DFT results

When hexagonal WC [P6_3mc] is calculated with DFT-r2SCAN (remark: without LO-TO splitting), the highest Γ-point phonon frequency is 711 cm-1.

When monoclinic GaAl3Se6 [Cm] is calculated with SevenNet-0 (machine-learned potential) (remark: without LO-TO splitting), the highest Γ-point phonon frequency is 369 cm-1.

We ran DFT-PBE on Ba3CaBr8 [Pm-3m] (remark: without LO-TO splitting) and found that its highest Γ-point phonon frequency is 127 cm-1.

We ran DFT-PBEsol on dolomite-type BaB2TiO6 (+3% uniaxial strain along [0001]) (remark: without LO-TO splitting) and found that its highest Γ-point phonon frequency is 1214 cm-1.

We ran PET-OMat-S (machine-learned potential) on tetragonal IrPtNiAl3 [P4mm] (remark: without LO-TO splitting) and found that its highest Γ-point phonon frequency is 378 cm-1.

We ran SevenNet-0 (machine-learned potential) on trigonal YLuO3 [P3m1] (on the lattice of LaLuO3) (remark: without LO-TO splitting) and found that its highest Γ-point phonon frequency is 487 cm-1.

When SnGeSeTe [P4mm] is calculated with SevenNet-l3i5 (machine-learned potential) (remark: without LO-TO splitting), the highest Γ-point phonon frequency is 142 cm-1.

When rock salt GaAs is calculated with DFT-PBEsol (remark: without LO-TO splitting), the highest Γ-point phonon frequency is 127 cm-1. In the lab, GaAs (F-43m) shows a highest zone-centre phonon of 269 cm⁻¹ (far-infrared ellipsometry).

We ran PET-OMat-S (machine-learned potential) on monoclinic Mn2AlSb [P2_1] (remark: without LO-TO splitting) and found that its highest Γ-point phonon frequency is 335 cm-1.

When monoclinic Fe3CoNi3 [Cm] is calculated with EAM (force field) (remark: without LO-TO splitting), the highest Γ-point phonon frequency is 290 cm-1.

We ran DFT-PBEsol on K2TaSbO6 [Fm-3m] (remark: without LO-TO splitting) and found that its highest Γ-point phonon frequency is 868 cm-1.

When rhombohedral Ga2CS [R3m] is calculated with MS2 (remark: without LO-TO splitting), the highest Γ-point phonon frequency is 633 cm-1.